Calculated properties

wurtzite beryllium telluride (112̄0) surface (#186), d_slab = 4.0 Å; DFT-HSE06; electron affinity 2.72 eV
1T-TiSe2 (P-3m1); vdW-DF-cx; density of states within about 0.4 eV of the Fermi level 0.305 states/eV per atom
CsRb₃H₄ (#221); optB88-vdW; bulk modulus 13 GPa
TiMoTe₄ (#187), Sc at the Mo position (ScMo), substitution level 1/4; rev-vdW-DF2; lattice constant a 3.684 Å; lattice constant c 13.62 Å; mean distance from the doped site to its 6 nearest neighbours 2.854 Å; change in volume per atom 2.199 %
Mg₂Cd₂SeTe₃ (#5); DFT-r2SCAN; lattice constant a 14.29 Å; lattice constant b 6.387 Å; lattice constant c 6.390 Å; β of the conventional cell 116.5 °
NaLiTaNbO₆ (#146); SevenNet-0 (machine-learned potential); bulk modulus 69 GPa
Cr3S4-type tricobalt tetraselenide (001) surface, d_slab = 10.6 Å; DFT-PBEsol; mean distance to the nearest neighbour 2.273 Å; distance between the film's outermost nuclei 9.820 Å; shortest distance between two atoms 2.218 Å
LiH₂N (#5), S at the N position (SN), substitution level 1/8; DFT-r2SCAN; net spin moment of the cell 1 μB; largest spin moment on one atom 0.271 μB
BiTeCl (P63mc), neutral Bi interstitial, under -1% of biaxial strain in the (0001) plane (on the ordered crystal's own axes), 24-atom cell; PBE+D3(BJ); net spin moment of the cell 0.997 μB; largest spin moment on one atom 0.258 μB
Ni₂CuZn (110) surface (#225), d_slab = 4.0 Å; MACE-MPA-0 (machine-learned potential); surface energy 1.39 J/m2
TiMoS₃Te (#156), neutral Te on the Mo site (TeMo), 24-site supercell; vdW-DF2; density of states within about 0.4 eV of the Fermi level 0.491 states/eV per atom; spin polarisation near the Fermi level 10.10 %; net spin moment of the cell 0.604 μB; largest spin moment on one atom 0.145 μB
Cs₂O (caesium oxide) (#166); PBEsol+D3(BJ); calculated smallest direct gap 1.039 eV; vs expt.: smallest direct gap 2.2 eV (powder, 4.2 K, optical absorption)
zinc-blende AlAs (F-43m), (110) surface, 10.1 Å film; PBE0@PBE; calculated smallest direct gap 2.615 eV; vs expt.: bulk AlAs (F-43m): smallest direct gap 3.0 eV (approximate)
Bi2Te3 (R-3m), sheet, 1 layer; optB88-vdW; ionization energy 5.60 eV; vs expt.: Bi2Te3 (R-3m): ionisation energy 5.3 eV (photoemission threshold)
Rb₂NaAgTi₂O₆ (#5); MACE-MPA-0 (machine-learned potential); energy of formation -2.33 eV/atom
TaSbO₄F₂ (#121); SevenNet-0 (machine-learned potential); energy of formation -2.18 eV/atom
Si₂CGe (#186), neutral Ge on the Si site (GeSi) (4-fold site), 32-site supercell; DFT-PBE; mean outward shift of the defect site's first shell of neighbours 0.058 Å; largest shift of a host atom 0.068 Å
LaYTa2O8 (P2); DFT (LDA); mean distance from Y to its 8 nearest neighbours 2.362 Å; mean distance from La to its 8 nearest neighbours 2.438 Å
Al2GeSiO7 (Cm), (010) surface, 11.8 Å film; PBE0@PBE; electron affinity 3.23 eV
TiSi (Cmmm), (010) surface, 6.2 Å film; DFT-r2SCAN; work function 3.53 eV
WSSe (P3m1), As substituting for S (site 1 of 4), 1 in 16; PBE+D3(BJ); lattice constant a 3.224 Å; lattice constant c 24.77 Å; mean distance from the doped site to its 3 nearest neighbours 2.542 Å; change in volume per atom -0.039 %
Ge3Sn3N8 (C2), neutral N vacancy (site 2 of 4), 28-atom cell, from the pure elements; DFT-PBEsol; defect formation energy 1.30 eV
2H-CuGaO2 (P63/mmc), (10-10) surface, 12.7 Å film; DFT-PBEsol; ionization energy 4.98 eV
Sc₃Ga₂N₅ (100) surface (#12), d_slab = 13.9 Å; SevenNet-0 (machine-learned potential); surface energy 1.29 J/m2
Ag2PbSiS4 (Aem2); DFT (LDA) (remark: doubtful: the gap is so narrow that the bands may be inverted); mean electron mass 0.49 m_e
SrCaTi2O6 (I-42m); DFT-PBE (remark: doubtful: it includes the strain energy of another functional's geometry); energy of mixing from SrTiO3 and CaTiO3 in the I4/mcm structure 6.164 meV/atom
Sn₄Si₃Ge₅ (#8); DFT (LDA); density of states within about 0.4 eV of the Fermi level 0.082 states/eV per atom
Cr₆CdGe (#200), neutral Ge on the Cd site (GeCd), 32-atom supercell, referenced to the pure elements; PET-OMat-S (machine-learned potential); defect formation energy -2.62 eV
FeVSi₂ (001) surface (#4), d_slab = 9.1 Å; DFT (LDA) (remark: doubtful); work function 4.04 eV
Li₂N₂S₃O₃ (#5); DFT-r2SCAN; calculated band gap 0.51 eV
ZrP2O7 (Pa-3), Cl substituting for O (next to 2 P), 1 in 28; DFT-PBE; calculated widest gap near the Fermi level 2.733 eV; calculated gap between filled and empty levels 0.613 eV
FePd (iron palladium) (#194), (101̄0) face, d_slab = 4.6 Å; DFT-PBEsol; surface energy 1.76 J/m2